Calculated properties

crystal  symmetry  system  functional  remark  result  measured
AgSbS$_2$  Pnma, No. 62  -  SevenNet-0+D3(BJ) (machine-learned potential)  -  G$_{VRH}$ 8.46 GPa; Young's modulus E in the Hill approximation 23.68 GPa; Voigt-Reuss-Hill Poisson ratio ν$_{VRH}$ 0.400; polycrystalline longitudinal sound velocity 3.067 km/s; aggregate shear-wave velocity V$_S$ 1.250 km/s; θ$_D$ from elastic constants 149.2 K  -
PbZnCd2Se2Te2  Cm  -  PBEsol  -  E$_f$ -0.40 eV/atom  -
Pd$_5$Au$_2$Cu  I4/mmm, No. 139  -  SevenNet-0 (machine-learned potential)  -  mean atomic volume 15.7 A^3/atom  -
MoSiGe  P3212  -  PBEsol  without LO-TO splitting  maximum zone-center phonon frequency (no LO-TO splitting) 356 cm-1  -
ScCuPtSn  F$\bar{4}$3m, No. 216  -  PET-MAD-S 1.6 (machine-learned potential)  -  compression modulus 116 GPa  -
HgAlAsSe  R3m, No. 160  -  evGW@r2SCAN  -  calculated lowest direct bandgap 1.223 eV  -
Nb10MnRe  I4/mmm  -  MS0  -  density of states N(E) averaged over approximately E$_F$ ± 0.4 eV 0.923 states/eV per atom  -
WRuCoNi  Pmmm, No. 47  ε$_{biax}$ = +2% in the (001) plane  PET-OMat-S (machine-learned potential)  without LO-TO splitting  maximum zone-center phonon frequency (no LO-TO splitting) 241 cm-1  -
YSeO$_3$F  P2$_1$/m, No. 11  uniaxially strained by -1.5% along [100]  r2SCAN+D3(BJ)-ATM  -  ΔE vs. the undeformed cell 1.895 meV/atom; applied uniaxial stress (σ > 0 for tension) -2.447 GPa  -
CsInS2  I-4m2  -  WC  -  lowest optical-branch frequency at the BZ center (negative for an imaginary mode) 61.39 cm-1  -
B$_2$PSb  R3m, No. 160  -  QSGW  -  calculated lowest direct bandgap 2.489 eV  -
tetragonal SrMoO$_4$  -  ε$_{biax}$ = +1.5% in the (001) plane  r2SCAN  -  ε(0) 9.5  unstrained SrMoO4 (I41/a): static permittivity 9.49 (ceramic, microwave frequency)
Li$_2$BaBiP  I4mm, No. 107  -  PBEsol  -  calculated electronic band gap 0.00 eV  -
Y$_3$Pt$_2$NiGa$_3$  P$\bar{6}$2m, No. 189  -  PBEsol  -  mean atomic volume 18.5 A^3/atom  -
YMnSi  P4/nmm, No. 129  -  r2SCAN  -  mean atomic volume 18.5 A^3/atom  -
NiAs-type TiAs  -  P = 2 GPa  r2SCAN  -  dilatation ΔV/V -1.560 %  -
InAl$_2$NSb$_2$  Cm, No. 8  -  r2SCAN+SOC  -  density of states N(E) averaged over approximately E$_F$ ± 0.2 eV 0.226 states/eV per atom  -
AgInTe$_2$  I$\bar{4}$2d, No. 122  uniaxially strained by +2.25% along [110]  PBEsol+D3(BJ)  doubtful: the gap is so narrow that the bands may be crossed or inverted  calculated lowest direct bandgap 0.143 eV  unstrained AgInTe2 (I-42d): smallest direct gap 1.12 eV (300 K, absorption)
NbIrAl2  P4/mmm  -  r2SCAN-L  -  density of states N(E) averaged over approximately E$_F$ ± 0.2 eV 0.283 states/eV per atom; Fermi velocity averaged over the Fermi surface 6.328 10⁵ m/s  -
Ga$_5$PAsSb$_3$  R3m, No. 160  ε$_{biax}$ = +1.6% in the (10$\bar{1}$0) plane  r2SCAN  -  mean atomic volume 26.4 A^3/atom  -
anatase TiO$_2$  I4$_1$/amd, No. 141  -  DD-RSH-CAM  -  calculated lowest direct bandgap 5.041 eV  smallest direct gap 3.5 eV (anatase)
fcc Zn  -  -  MN15-L  -  density of states N(E) averaged over approximately E$_F$ ± 0.2 eV 0.297 states/eV per atom; Fermi velocity averaged over the Fermi surface 14.10 10⁵ m/s  -
TiW  Pmm2, No. 25  -  SCAN  -  E$_f$ 0.04 eV/atom  -
rock-salt YN  Fm-3m  -  HISS  without LO-TO splitting  maximum zone-center phonon frequency (no LO-TO splitting) 243 cm-1  -
Ca$_2$Ag$_2$SeTeF$_2$  P4mm, No. 99  -  PBEsol  -  mean atomic volume 18.9 A^3/atom  -
InS  R$\bar{3}$m, No. 166  sheared by +1.5% between the [11$\bar{2}$0] and [0001] axes  r2SCAN+D3(BJ)  -  ΔE vs. the undeformed cell 0.195 meV/atom; tangential stress 0.157 GPa  -
CoMoF$_6$  R$\bar{3}$, No. 148  -  r2SCAN  not the ground state; doubtful: the run may have ended in a false, metastable or unconverged electronic or spin state; without LO-TO splitting  maximum zone-center phonon frequency (no LO-TO splitting) 624 cm-1  -
rock-salt InP  Fm$\bar{3}$m, No. 225  -  PBEsol  without LO-TO splitting  maximum zone-center phonon frequency (no LO-TO splitting) 173 cm-1  InP (zinc blende, F-43m): highest zone-centre phonon 305 cm⁻¹ (single crystal, 300 K, Raman scattering)
KCdYF6  P312  -  PET-MAD-S 1.6 (machine-learned potential)  -  E$_f$ -3.44 eV/atom  -
Li$_2$InGaSe$_4$  I$\bar{4}$, No. 82  P = 4.5 GPa  PBEsol+D3(BJ)  -  mean atomic volume 21.5 A^3/atom  -
Sn$_4$PbSe$_5$  I4/m, No. 87  -  MACE-MPA-0 (machine-learned potential)  -  lowest optical-branch frequency at the BZ center (negative for an imaginary mode) 13.24 cm-1  -
BaNi$_2$Al$_2$  C2/m, No. 12  same cell size and shape as BaNi$_2$Ga$_2$  OFR2  -  density of states N(E) averaged over approximately E$_F$ ± 0.2 eV 0.659 states/eV per atom  -